Crystal  Space group  Case  Functional  Remark  Result  experiment
ordered Zr0.5Ti0.5GeSi (100) surface  #5  6.6 Å thick film  DFT (r2SCAN)  -  density of electronic states g(E) within roughly 0.2 eV on either side of the Fermi level 0.512 states/eV per atom  -
Ti2Pt2GeSi  R3m  (11-20) surface, 8.3 Å film  HSE03  doubtful: the step to a band edge, which was taken from another method's bands, may not hold here  ionization energy 4.27 eV  -
ordered CdSe0.5Te0.5 (11-20) surface  #156  4.4 Å thick film  HSE06@PBE  -  computed E_gap 2.93 eV  -
BN  F-43m  (110) surface, 14.0 Å film  DFT-PBEsol  -  E_vac − E_CBM 4.31 eV  BN (cubic, F-43m): electron affinity -0.3 eV
WAs (110) surface  #109  5.9 Å thick film  AM05  doubtful: it includes the strain energy of another functional's geometry  surface formation energy 1.39 J m⁻²  -
silicon nitride  #141  Si-site Al (6-fold site), substituted fraction x = 1/12  DFT (r2SCAN)  -  length of lattice vector a 5.485 angstrom; unit-cell edge length c 7.766 angstrom; ⟨d⟩ from the doped site to its 6 NNs 1.949 angstrom; volumetric strain based on volume per atom 1.112 %  -
hexagonal La2O3  P-3m1  neutral Li interstitial, under +1% of biaxial strain in the (0001) plane, 30-atom cell  DFT-PBE  -  largest displacement of a host atom 0.399 angstrom  -
W2MoSi6  C222  (001) surface, 19.8 Å film  DFT (LDA)  doubtful: it includes the strain energy of another functional's geometry  surface formation energy 2.33 J m⁻²  -
C54 TiSi2  Fddd  -  DFT-PBEsol  -  length of lattice vector a 4.767 angstrom; length of lattice vector b 8.186 angstrom; unit-cell edge length c 8.514 angstrom  a = 4.8, b = 8.27, c = 8.55 Å (quoted from Rosenkranz and Frommeyer, on the paper's own axes)
Fe3Co (010) surface  #65  4.0 Å thick film  DFT-PBEsol  doubtful  density of electronic states g(E) within roughly 0.2 eV on either side of the Fermi level 0.983 states/eV per atom  -
SnBiSbTe4  #160  nanosheet, 1-layer slab  WC  -  computed lowest direct bandgap 0.904 eV  -
ordered Mg0.5Zn0.5Br2  #12  -  PET-OMAD-S+D3(BJ) (machine-learned potential)  without LO-TO splitting  highest optical phonon frequency at Γ 288 1/cm  -
VPBr  #156  nanosheet, 2 ML  DFT (LDA)  -  density of electronic states g(E) within roughly 0.2 eV on either side of the Fermi level 0.817 states/eV per atom; spin polarization around the Fermi energy 87.28 %; maximum site-projected spin moment 0.909 μ_B  -
SnGe4Si  P3m1  -  PET-MAD-S 1.6 (machine-learned potential)  -  ΔEf 0.06 eV atom⁻¹  -
ordered W0.5Mo0.5Si2  -  thin film exposing the (010) face, approximately 8 Å in thickness, {001}-oriented in the parent tetragonal frame, arsenic in place of the outermost silicon  revPBE+SOC  -  workfunction 4.67 eV  -
FePt2Ni  #160  -  DFT-PBEsol  -  density of electronic states g(E) within roughly 0.4 eV on either side of the Fermi level 1.052 states/eV per atom; spin polarization around the Fermi energy -37.52 %; maximum site-projected spin moment 2.892 μ_B  -
fcc copper (111) surface  -  8.4 Å thick film  DFT-PBE  -  ⟨dNN⟩ 2.547 angstrom; distance between the top and bottom atomic planes of the slab 6.216 angstrom; minimum distance between any two atoms 2.547 angstrom  -
NaAg3Li4Se4  #215  -  DFT-PBE  -  D_calc 4.547 g cm⁻³; ⟨dNN⟩ 2.721 angstrom; length of lattice vector a 6.317 angstrom; average bond length from Na to its 4 closest atoms 2.778 angstrom; average bond length from Ag to its 4 closest atoms 2.721 angstrom  -
GaAlP2  P3m1  (11-20) surface, 7.6 Å film  DFT (LDA)  -  ⟨dNN⟩ 2.303 angstrom; distance between the top and bottom atomic planes of the slab 6.136 angstrom; minimum distance between any two atoms 2.275 angstrom  -
LiBaPdH3  #194  -  DFT-PBEsol  -  conduction-band effective mass 0.40 m₀  -
LiBiSeTe (100) surface  #31  4.5 Å thick film  SCAN  -  ionization energy 5.04 eV  -
indium arsenide  -  thin film exposing the (110) face, ~11 Å thick, outermost As replaced by P  hybrid DFT (HSE06)  -  E_vac − E_CBM 4.08 eV  -
CsRbPt3S4  #42  -  DFT-PBE  -  B0 18 GPa  -
PtZrSnSe6  -  nanosheet  DFT (r2SCAN)  -  ionization energy 6.08 eV  -
TiNiGeSi  Pmn21  (100) surface, 3.9 Å film  BLYP  doubtful: it includes the strain energy of another functional's geometry  surface formation energy 0.70 J m⁻²  -
CoFe  -  (010) film, about 10 Å thick ({110} on the underlying cubic axes), with Cu for the outermost Fe  DFT-PBEsol  -  ⟨dNN⟩ 2.380 angstrom; thickness t measured between outermost atomic centres 8.236 angstrom; nearest-neighbour distance from a substitution site to the rest of the slab 2.426 angstrom  -
bismuth antimonide  #160  -  DFT-PBEsol  -  mean atomic volume 32.3 Å³/atom  -
SnPtS4  -  nanosheet  DFT-PBEsol  -  ΔEf -0.45 eV atom⁻¹  -
ordered Ge0.5Si0.5O2 (001) surface  #4  21.4 Å thick film  PBE+D3(BJ)  -  E_vac − E_CBM 5.52 eV  -
orthorhombic PtSi  Pnma  Ga substituting for Si, 6.25% Ga  DFT-PBEsol  -  density of electronic states g(E) within roughly 0.4 eV on either side of the Fermi level 0.227 states/eV per atom  -
TiNbO4 (010) surface  #30  9.3 Å thick film  DFT (r2SCAN)  doubtful: it includes the strain energy of another functional's geometry  surface formation energy 1.50 J m⁻²  -
wurtzite CdS  P63mc  (10-10) surface, 14.3 Å film  PBE0@PBE  -  E_vac − E_CBM 3.97 eV  CdS (P63mc): electron affinity 4.5 eV (n-type)